DFT results

Ag2BiAlS4 in Pmn21, P_{S} (site 1 of 3), 6.25% P by revM11 (remark: doubtful: a hybrid seldom loses a moment, so this one has probably kept a false state from its start) → calculated maximum gap around the Fermi energy 3.732 eV, calculated gap between the highest occupied and lowest unoccupied levels 0.000 eV, total spin moment per cell 0.000 μB, maximum spin magnetic moment on a single atom 0.000 μB
Ti5CuAl4 in P4/mmm, (101) surface, 11.1 Å film by r2SCAN → E_vac − EF 3.75 eV
Ba2LaTaO6 in R-3, Pb substituting for La, 1 in 4 by PBEsol → lattice parameter a 6.099 Å, cell length c 14.64 Å, average distance from the impurity site to the 6 nearest atoms 2.333 Å, per-atom volume change ΔV/V0 -0.827 %
Ca2Au2PSb in P3m1 by r2SCAN → lattice parameter a 4.475 Å, cell length c 8.050 Å
Hf2TiS5Se, Sb_{Hf} (next to 6 S) in a sheet, 25% Sb by LDA → E_vac − EF 6.23 eV
ZrRhAs in P31m, neutral V_{As} (next to 3 Rh and 6 Zr), 27-atom cell, from the pure elements by HSE06 (remark: doubtful: it includes the strain energy of another functional's geometry) → E_form 4.44 eV
TiV3O8 in P1, Fe_{V} (site 1 of 3), 1 in 9 by r2SCAN → total spin moment per cell 12 μB, maximum spin magnetic moment on a single atom 3.916 μB
CuSn4 in Ccce by revTPSS (remark: doubtful: it includes the strain energy of another functional's geometry) → formation energy -0.08 eV/atom
Ti4CoZn3 in P4/mmm by r2SCAN → C33 156.5 GPa, C44 19.98 GPa, polycrystalline Poisson's ratio ν (Hill average) 0.394, polycrystalline longitudinal sound velocity 5.330 km/s, transverse wave speed cT in a polycrystalline solid 2.228 km/s, elastic Debye temperature θD 307.1 K
Ba2CaCr2O6 in I4/mmm by SOGGA → maximum spin magnetic moment on a single atom 2.669 μB
TiSiC2 in P-4m2, P substituting for C, 6.25% P by SOGGA (remark: doubtful) → total spin moment per cell 0.467 μB, maximum spin magnetic moment on a single atom 0.048 μB
stannite-type CZTS, Pt_{Sn}, 1 in 4 by PET-MAD-S 1.6 (machine-learned potential) → substitution energy 1.81 eV
Ag2Cu3In in P3m1, Zn_{Ag} (site 3 of 4), 1 in 16 by HSEsol → electronic density of states near the Fermi level (within about 0.4 eV) 0.260 states/eV per atom
Lu5Si3O in Fmmm by HSE06 → electronic density of states near the Fermi level (within about 0.4 eV) 0.496 states/eV per atom
NbRu2Al in Fm-3m, Sb substituting for Ru, 1 in 16 by PBEsol → electronic density of states near the Fermi level (within about 0.4 eV) 0.451 states/eV per atom
PtNi6Zn2(100) surface in C2/m, 3.8 Å film by HSE06 → magnetic moment 0.58 μB/atom
post-perovskite magnesium metagermanate by AK13 → calculated maximum gap around the Fermi energy 4.110 eV, calculated gap between the highest occupied and lowest unoccupied levels 4.110 eV [lab value: MgGeO3 (Pbca): optical gap 5.68 eV (polycrystal, 295 K, diffuse reflectance)]
Sr3RhIn3Sn2 in P31m by N12 (remark: doubtful: the average over energy may be far from the value at the Fermi level itself, and can even change the other way) → electronic density of states near the Fermi level (within about 0.4 eV) 0.570 states/eV per atom
BaIrRhO6 in P312, neutral Rh interstitial, 27-atom cell by PBEsol+DMFT → highest long-lived on-site d-electron moment in the paramagnetic (PM) phase 0.079 μB, max. instantaneous d moment 1.206 μB
Y3PdAg2 in P-3m1 by PBEsol (remark: without LO-TO splitting) → highest phonon wavenumber at q = 0 (without LO–TO splitting) 154 1/cm
SnGe3SeTe3 in Cm, neutral Ge_{Sn}, 48-atom cell by HSE06 → calculated maximum gap around the Fermi energy 0.475 eV, calculated gap between the highest occupied and lowest unoccupied levels 0.475 eV
Ni3AuC in Pm-3m, N_{C}, 1 in 7 by PBEsol → substitution energy -0.84 eV
YScAs2O8 in I-4m2, neutral Y_{Sc}, 48-atom cell, from the pure elements by AM05 (remark: doubtful: it includes the strain energy of another functional's geometry) → E_form -0.95 eV
Co5GeSi4 in P4/m, (110) surface, 13.6 Å film by r2SCAN → avg. NN distance rNN 2.290 Å, height difference between the highest and lowest nuclei in the film 13.21 Å, minimum nearest-neighbour distance 2.247 Å
InGa5Al2As8 in C2 by HSE06 → calculated bandgap 1.42 eV
RbGeVCl6(11-20) surface in P312, 13.0 Å film by HSE06 (remark: doubtful: it includes the strain energy of another functional's geometry) → surface energy γ 0.06 J m⁻²
Ta4Ir in I4/m by PBEsol → electronic density of states near the Fermi level (within about 0.4 eV) 0.643 states/eV per atom
Ti5WCo4(110) surface in P4/mmm, 8.5 Å film by HSE06 → calculated bandgap 0.00 eV
MgVO3 in Cmcm, Sc_{V}, 1 in 8 by AM05 → total spin moment per cell 6 μB, maximum spin magnetic moment on a single atom 0.942 μB
Ga2Al4N3P3 in P3m1, Sn_{P} (next to 4 Ga), 1 in 12 by HSE06 (remark: doubtful: it includes the strain energy of another functional's geometry) → substitution energy 2.99 eV
Mg4Ag3Ge in R-3m, neutral V_{Mg} (14-fold site), 32-atom cell by HISS → electronic density of states near the Fermi level (within about 0.4 eV) 0.235 states/eV per atom
Sn2HgBi2 in P-1 by OFR2 → electronic density of states near the Fermi level (within about 0.2 eV) 0.473 states/eV per atom